ZnLi (space group P4/mmm) was studied in DFT (r2SCAN), where its density of states within about 0.2 eV of the Fermi energy equals 0.287 states/eV per atom and its Fermi velocity averaged over the Fermi surface equals 11.45 10⁵ m/s.
Experiment gives unstrained Ag (Fm-3m) a volume of 17.06 Å³/atom (diffraction). Within DFT (PBE), Ag (metallic silver) (-2% uniaxial strain along [001]) is found to have a cell volume per atom of 17.7 Å³ per atom.